Simulation summary

Crystal & Symmetry & Case & expt. & Theory & Remark & Result \\
\hline
Zr5Ge3B & P63/mcm & (0001) surface & - & r2SCAN & - & surface formation energy 1.87 J m⁻² \\
orthorhombic ordered V$_{5}$Ge$_{1.5}$Si$_{1.5}$ & Fmm2 & (001) face & - & r2SCAN & on the first side of (001), next to V & dissociation barrier of adsorbed H$_{2}$ (r2SCAN) 0.05 eV; E$_{TS}$ for H$_{2}$ dissociation in r2SCAN -0.43 eV \\
orthorhombic ordered In$_{2}$Se$_{0.5}$S$_{2.5}$ & Imma & - & - & r2SCAN & - & net spin moment 0.00 μB/atom \\
triclinic Tc$_{3}$Mn$_{4}$Ga$_{2}$ & P-1 & - & - & r2SCAN & - & maximum atomic magnetic moment μ$_{max}$ 3.48 Bohr magnetons; μ_0M_s 0.00 T; magnitude of the spin polarization at the Fermi level 0.00 %; FM stabilisation energy against the most favourable competing order -209 meV per magnetic atom \\
olivine-type CaYGaO4 & Pnma & - & - & r2SCAN & - & ΔH$_{f}$ -3.10 eV per atom \\
HfTa5Nb6 & Immm & - & - & r2SCAN & - & average volume per atom 18.3 Å³ per atom \\
hexagonal LiPrP & P6$_{3}$/mmc & - & - & r2SCAN+rVV10 & - & ΔH$_{f}$ -1.17 eV per atom \\
MgZn4Se5 & P3m1 & - & - & r2SCAN & - & average volume per atom 23.4 Å³ per atom \\
tetragonal ordered Mg$_{0.2}$Hg$_{0.4}$Cd$_{0.4}$Se & I-4m2 & (101) face & - & r2SCAN+rVV10 & - & surface formation energy 0.49 J m⁻² \\
HgIn2Se4 & I-4 & (102) surface & - & r2SCAN+rVV10 & - & surface formation energy 0.56 J m⁻² \\
orthorhombic LuCoGa & Pnma & - & - & r2SCAN+rVV10 & - & B$_{0}$ 94 GPa \\
Mg4Ag3Tl & P4/mmm & (110) surface & - & r2SCAN & - & E$_{vac}$ − E$_{F}$ 3.97 eV \\
MgPt3O6 & Cmmm & - & - & HSE06 & - & computed minimum vertical gap between the valence and conduction bands 1.37 eV \\
orthorhombic HfSnS$_{3}$ & Pnma & - & - & r2SCAN+rVV10 & - & B$_{0}$ 33 GPa \\
Al8BiAs7 & F-43m & (111) surface & - & r2SCAN+rVV10 & may be polar & surface formation energy 1.20 J m⁻² \\
trigonal Mg$_{7}$Zn$_{4}$GeO$_{12}$ & P3m1 & - & - & r2SCANh & - & computed E$_{g}$ 2.41 eV \\
Fe2Ir & P4/mmm & - & - & r2SCAN & - & density 12.95 g cm⁻³; decomposition energy (negative if stable) 33 meV/atom; cohesive energy per atom 5.63 eV per atom; total DOS at the Fermi energy 0.40 per eV per atom \\
monoclinic Tl$_{2}$CdTe$_{2}$ & P2$_{1}$/c & - & - & r2SCAN+rVV10 & - & shear modulus G 11 GPa; Young's modulus 27 GPa \\
orthorhombic Pt$_{2}$AlCrO$_{8}$ & Immm & - & - & r2SCAN+U & - & average volume per atom 10.0 Å³ per atom \\
L12 ScAl$_{3}$ & - & (111) face & - & r2SCAN & - & surface formation energy 1.35 J m⁻² \\
orthorhombic NiGe$_{2}$ & Cmce & (101) face, no spin & - & RPBE & - & surface formation energy 0.60 J m⁻² \\
tetragonal Zr$_{4}$ZnSi & P4/mcc & - & - & r2SCAN & - & average volume per atom 19.8 Å³ per atom \\
wurtzite InSb & - & - & InSb (zinc blende, F-43m): band gap 0.24 eV & HSE06 & - & computed minimum vertical gap between the valence and conduction bands 0.36 eV \\
rhombohedral Ca$_{2}$Al$_{3}$Ge & R-3m & - & - & r2SCAN & - & net spin moment 0.00 μB/atom \\
monoclinic Bi$_{10}$Mo$_{3}$O$_{24}$ & C2 & (100) face & - & r2SCAN & - & surface formation energy 0.81 J m⁻² \\
monoclinic Mn$_{3}$Ge$_{5}$Br$_{16}$ & Cm & neutral missing germanium atom (VGe) & - & r2SCAN & - & vacancy-induced change in total magnetic moment 0.00 Bohr magnetons \\
Pr12Ni6Ga & Im-3 & - & - & r2SCAN & - & ΔH$_{f}$ -0.23 eV per atom \\
tetragonal PaCu$_{2}$Ga$_{2}$ & P4/nmm & - & - & r2SCAN & - & net spin moment 0.00 μB/atom \\
trigonal GaSiSb & P-3m1 & - & - & r2SCAN+rVV10 & - & ΔH$_{f}$ 0.00 eV per atom \\
Ca2PdIn8 & P4/mmm & interstitial B & - & r2SCAN & - & binding energy for single-B insertion -1.97 eV; relaxation volume of one B interstitial 11.7 Å³; change in total magnetization of the cell upon insertion of one B atom 0.00 Bohr magnetons \\
Cd15MnSi16N32 & P1 & - & - & r2SCAN & - & average volume per atom 11.8 Å³ per atom \\
triclinic La$_{17}$Sn$_{6}$WO$_{36}$ & P1 & - & - & HSE06 & - & computed E$_{g}$ 1.90 eV \\